DFT results

1. olivine-type Mg₂SnSe₄: r²SCAN+rVV10 volume per atom 25 Å³/atom
2. ZrFe4P2 (P42/mnm): r²SCAN volume per atom 13 Å³/atom
3. Pt₂CuAl (#123): r²SCAN volume per atom 14 Å³/atom
4. ditungsten boride (#140): r²SCAN volume per atom 12 Å³/atom; vs lab value: volume = 12.26 Å³/atom (diffraction)
5. MgAg₃Al (#14): r²SCAN volume per atom 17 Å³/atom
6. Sn₂Te₃ (#62): HSEsol volume per atom 31 Å³/atom
7. FeCr₂Se₄ (#12): r²SCAN volume per atom 19 Å³/atom
8. Y2GaP (Cmcm): r²SCAN volume per atom 24 Å³/atom
9. In₂TeS₂ (#109): r²SCAN+rVV10 volume per atom 31 Å³/atom
10. Y₂GaTe (#63): HSE volume per atom 26 Å³/atom
11. Th3N4 (R-3m): r²SCAN+rVV10 volume per atom 17 Å³/atom; vs lab value: volume = 16.96 Å³/atom (diffraction)
12. LiSrCu (C2/m): r²SCAN volume per atom 27 Å³/atom